Y2Zn17 (R-3m): calculated and measured properties

### Volume
| source | value | notes |
|---|---|---|
| optB86b-vdW | 15.62 Å³/atom | calculated |
| PBEsol | 15.2 Å³/atom | calculated |
| LDA | 14.02 Å³/atom | calculated |
| AM05 | 14.68 Å³/atom | calculated |
| r²SCAN | 15.45 Å³/atom | calculated |
| MACE-MPA-0 (machine-learned potential) | 15.99 Å³/atom | calculated |
| PET-OMat-S (machine-learned potential) | 16.12 Å³/atom | calculated |
| BEEF-vdW | 16.44 Å³/atom | calculated |
| PBE | 16.12 Å³/atom | calculated |
| the RPA on the volume (on r2SCAN's orbitals) | 15.81 Å³/atom | calculated |
| measured | 16.07 Å³/atom | diffraction |